{"formula": "MnP-type palladium monogermanide", "sg": "Pnma", "xc": "BLYP", "cell parameter a [angstrom]": 5.994, "b-axis length [angstrom]": 3.682, "cell parameter along the c axis [angstrom]": 6.481, "experimental value": "a = 5.782, b = 3.481, c = 6.259 Å (diffraction, on the paper's own axes)"}
{"formula": "almandine (Fe₃Al₂Si₃O₁₂)", "xc": "HSE06", "elastic stiffness constant C33 [GPa]": 303, "elastic stiffness constant C44 [GPa]": 86.3, "elastic stiffness constant C66 [GPa]": 86.3, "experimental value": "C44 94.4 GPa (almandine garnet, single crystal, 293 K, natural garnet)"}
{"formula": "B1 sodium bromide", "xc": "vdW-DF3-opt2", "cell parameter a [angstrom]": 5.921, "experimental value": "a = 5.96 Å (rock-salt (B1), 298 K)"}
{"formula": "Ba₃V₄O₁₃", "sg": "C2/c", "xc": "revPBE+D3", "remark": "of the electrons alone, at long wavelengths", "index of refraction": 1.86, "birefringence": 0.0560}